{"compound": "Cu2ZnSnS2Se2", "space_group": "Fmm2", "method": "optB86b-vdW", "calculated band gap [eV]": 0.00}
{"compound": "tetragonal dilead molybdate (Pb2MoO5)", "space_group": "#107", "method": "QSGW", "calculated band gap [eV]": 4.54, "lab value": "Pb2MoO5 (C2/m): band gap = 4.25 eV (single crystal, optical absorption edge)"}
{"compound": "monoclinic gadolinium niobate (GdNbO4)", "space_group": "#15", "system": "[010] axis strained uniaxially by -2%", "method": "HSE06", "remark": "doubtful: the k-points may have missed a band edge, or a crossing of bands", "calculated band gap [eV]": 5.15, "lab value": "GdNbO4 (C2/c): optical gap = 4.93 eV (from a fit that allows for excitons, at an unstated temperature, by diffuse reflectance, on a powder)"}
{"compound": "CoNi3Fe4", "space_group": "R3m", "method": "r2SCAN", "calculated band gap [eV]": 0.00}
{"compound": "UAl3", "space_group": "Pm-3m", "system": "+0.75% uniaxial strain along [001]", "method": "HSE06", "remark": "not the ground state", "calculated band gap [eV]": 0.00, "lab value": "unstrained UAl3 (Pm-3m): band gap = 0 eV (a metal, no gap)"}
{"compound": "cubic ordered Cd0.75Zn0.25Se", "space_group": "#215", "method": "PBEsol+D3", "calculated band gap [eV]": 0.58}
{"compound": "trigonal Hf2MoSiC4", "space_group": "#156", "system": "P3m1 ordering, 30% unlike pairs", "method": "SOGGA11", "calculated band gap [eV]": 0.00}
{"compound": "MgAu2Zn6", "space_group": "C2/m", "method": "PBEsol", "calculated band gap [eV]": 0.00}
{"compound": "rhombohedral NiMoF6", "space_group": "#148", "method": "HSE06", "calculated band gap [eV]": 2.31}
{"compound": "VPd7", "space_group": "I4/mmm", "system": "+3% biaxial strain in the (110) plane", "method": "WC", "calculated band gap [eV]": 0.00}
{"compound": "orthorhombic Mg4Pd3Cu", "space_group": "#63", "method": "PBEsol", "calculated band gap [eV]": 0.00}
{"compound": "hexagonal CHF3", "space_group": "#173", "system": "at 8 gigapascals", "method": "B3PW91", "calculated band gap [eV]": 12.92}
{"compound": "cubic C4H12Br4FeP", "space_group": "#216", "method": "DD-RSH-CAM", "calculated band gap [eV]": 5.97}
{"compound": "tetragonal ordered Hf0.5Zr0.5In3", "space_group": "#107", "method": "r2SCAN", "calculated band gap [eV]": 0.00}
{"compound": "orthorhombic Ru3Pt5", "space_group": "#65", "method": "LDA", "calculated band gap [eV]": 0.00}
{"compound": "TiW3C2N2", "space_group": "P3m1", "system": "on the lattice of CrW3C2N2", "method": "r2SCAN", "calculated band gap [eV]": 0.00}
{"compound": "trigonal Ga2Al2PAs3", "space_group": "#156", "system": "[0001] axis strained uniaxially by -1%", "method": "HSE06", "calculated band gap [eV]": 1.82}
{"compound": "orthorhombic V2TiReS8", "space_group": "#25", "method": "optB86b-vdW", "calculated band gap [eV]": 0.00}
{"compound": "tetragonal BaAg2O2", "space_group": "#141", "method": "r2SCAN", "calculated band gap [eV]": 2.16}
{"compound": "Ba2BiI", "space_group": "P4/mmm", "method": "HSE06", "calculated band gap [eV]": 0.00}
{"compound": "rhombohedral lithium azide (LiN3)", "space_group": "#166", "method": "evGW0@r2SCAN", "calculated band gap [eV]": 7.55}
{"compound": "orthorhombic AlB3N2As2", "space_group": "#25", "method": "LDA", "remark": "doubtful: the gap is so narrow that the bands may be crossed or inverted", "calculated band gap [eV]": 0.09}
{"compound": "monoclinic Co2NiPd", "space_group": "#11", "method": "PBEsol", "calculated band gap [eV]": 0.00}
{"compound": "Bi3Se3O2", "space_group": "I4/mmm", "system": "at 4 GPa", "method": "r2SCAN+D3(BJ)", "calculated band gap [eV]": 0.53}